DFT results

Within PBEsol, ordered Ga$_{0.5}$Al$_{0.5}$N in P4/nmm, tetragonal (+3% shear strain between [110] and [001]) (remark: without LO-TO splitting) is found to have an ω$_{max}$(Γ) of 714 cm⁻¹. Cd$_2$Ir$_3$Zr$_2$ in R$\bar{3}$m, rhombohedral (-1.2% uniaxial strain along [1-100]) was studied in PBEsol, where its density of states within about 0.2 eV of the Fermi energy equals 0.500 states/eV per atom, its strain energy per atom equals 1.386 meV atom⁻¹ and its uniaxial stress (tension positive) equals -2.006 GPa. Within RPA@PBEsol, Ru3AlNi2 in P3m1 (remark: doubtful: it includes the strain energy of another functional's geometry) is found to have a heat of formation of -0.09 eV atom⁻¹. TaMo4 in I4/m (+3.6% biaxial strain in the (001) plane) was studied in HSEsol, where its atomic volume equals 16.3 Å3/atom. LaKSSe in R3m, rhombohedral was studied in PBEsol, where its C13 equals 21.97 GPa, its C33 equals 51.97 GPa, its C44 equals 21.25 GPa, its Poisson's ratio (Hill) equals 0.252, its isotropic aggregate V$_P$ equals 4.068 km/s and its polycrystalline transverse sound velocity equals 2.341 km/s. Within PBEsol, AgNi$_2$Sb in Fm$\bar{3}$m, cubic (on the lattice of Ni2CuSb) is found to have a density of states within about 0.2 eV of the Fermi energy of 0.452 states/eV per atom, a Fermi velocity averaged over the Fermi surface of 6.983 10⁵ m/s, a maximum local spin moment of 0.000 μ_B, a directionally averaged bare plasma frequency of 6.854 eV and a direction-averaged resistivity scaling figure of merit (ρ$_{0λ}$) of 7.566 10⁻¹⁶ Ω m². LiAu$_3$ in Pm$\bar{3}$m, cubic was studied in SCAN, where its density of states within about 0.2 eV of the Fermi energy equals 0.299 states/eV per atom and its Fermi velocity averaged over the Fermi surface equals 7.284 10⁵ m/s. Within r²SCAN, TiNiSi in P4/nmm is found to have a phonon-limited basal-plane resistivity at 300 K of 32.12 μΩ cm, a ρ$_c$ (phonon-limited, 300 K) of 38.58 μΩ cm, an electron-phonon mass enhancement parameter λ of 0.168 and a mean free path l$_e$ of conduction electrons at 300 K of 8.840 nm. Ga$_3$InSb$_2$As$_2$ in R3m, rhombohedral was studied in PET-MAD-S 1.6 (machine-learned potential) (remark: without LO-TO splitting), where its ω$_{max}$(Γ) equals 258 cm⁻¹. Within QSGW, AgCsC$_2$ in P4/mmm, tetragonal is found to have a computed bandgap energy of 5.33 eV. Hg2Pb2Te3Se in Fmm2 was studied in r²SCAN (remark: doubtful: the cell and its end members may not have kept one structure), where its formation energy referenced to the P$\bar{4}$m2 phases of HgPbSe$_2$ and HgPbTe$_2$ equals 0.152 meV atom⁻¹. Al$_2$GaN$_3$ in P3m1, trigonal was studied in PET-OMAD-S (machine-learned potential), where its lattice thermal conductivity (κ$_{xx}$ + κ$_{yy}$ + κ$_{zz}$)/3 at 300 K equals 129.6 W/mK, its κ$_L$ (⊥ c, 300 K) equals 152.8 W/mK, its lattice thermal conductivity in the c direction at 300 K equals 83.24 W/mK and its average lattice thermal conductivity of the isotopically pure crystal at 300 K equals 136.5 W/mK. Within MACE-MPA-0 (machine-learned potential), ZnCd$_4$SSe$_4$ in R3m, rhombohedral is found to have a bulk elastic modulus of 44 GPa. ScMgNO in P4/mmm, tetragonal (at 6 GPa) was studied in r²SCANh, where its computed smallest direct gap equals 1.922 eV. Within LAK, Pd$_2$PtTi in Cmcm, orthorhombic is found to have a density of states within about 0.2 eV of the Fermi energy of 0.320 states/eV per atom. IrCaP in P$\bar{6}$m2, hexagonal was studied in PBEsol, where its ρλ figure of merit for basal-plane transport equals 7.650 10⁻¹⁶ Ω m². ScBe$_5$ in P6/mmm, hexagonal was studied in PET-OMAD-S (machine-learned potential), where its heat of formation equals -0.20 eV atom⁻¹. Be$_2$Rb$_2$BrCl$_5$ in Cm, monoclinic was studied in HSE06 (remark: doubtful: it includes the strain energy of another functional's geometry), where its formation energy referenced to the Cmc21 phases of RbBeCl$_3$ and RbBeBr$_3$ equals 4.053 meV atom⁻¹. Within PBEsol, AlB$_2$N$_3$ in I$\bar{4}$m2, tetragonal (at 1.5 GPa) is found to have a computed bandgap energy of 3.02 eV. Within vdW-DF-C09, ordered Sn$_{0.25}$Si$_{0.75}$ in R$\bar{3}$m, rhombohedral (remark: doubtful: the gap is so narrow that the bands may be crossed or inverted) is found to have a computed bandgap energy of 0.14 eV. Within vdW-DF, TlAuYLi in F$\bar{4}$3m, cubic is found to have a bulk elastic modulus of 64 GPa. Within optB88-vdW, AgYTe$_2$ in P$\bar{4}$2$_1$m, tetragonal is found to have a heat of formation of -0.96 eV atom⁻¹. Within PBEsol, RuLu$_2$Ca in P4/mmm, tetragonal is found to have a bulk resistivity at room temperature of 13.4 μΩ cm. Within SevenNet-l3i5 (machine-learned potential), La$_2$OSeF$_2$ in R$\bar{3}$m, rhombohedral (remark: without LO-TO splitting) is found to have an ω$_{max}$(Γ) of 458 cm⁻¹. Within PET-MAD-S 1.6 (machine-learned potential), RaMgBiH in P3m1 is found to have a C44 of 15.47 GPa, a Poisson's ratio (Hill) of 0.313, an isotropic aggregate V$_P$ of 2.895 km/s, a polycrystalline transverse sound velocity of 1.511 km/s and a Debye characteristic temperature from elastic data of 163.1 K. GaNbO4 in F-43m was studied in PBEsol, where its heat of formation equals -2.29 eV atom⁻¹. Ga$_5$NiLa in P4/mmm, tetragonal was studied in HSE06 (remark: without LO-TO splitting), where its ω$_{max}$(Γ) equals 220 cm⁻¹. Within HSE06, gurimite (barium orthovanadate) (-0.5% biaxial strain in the (0001) plane) is found to have an atomic volume of 15.8 Å3/atom. Experimentally, unstrained Ba3V2O8 (R-3m) has a volume of 15.88 Å³/atom (diffraction). ScBiOS2 in Ima2 was studied in BLYP, where its harmonic average of the effective mass of holes over crystal directions equals 1.049 m_0. Cd$_2$TaTi in P4/mmm, tetragonal was studied in HSE06 (remark: doubtful: the cell isn't fully relaxed), where its net magnetization equals 0.21 μ_B/atom. Within PBEsol, Rh2CdAu3Zn6 in I4mm is found to have an atomic volume of 14.8 Å3/atom. VCsI$_3$ in P6$_3$/mmc, hexagonal was studied in MACE-MPA-0 (machine-learned potential) (remark: not the ground state), where its minimum optical phonon frequency ω$_{min}$ at the Γ point (imaginary modes negative) equals 19.53 cm⁻¹.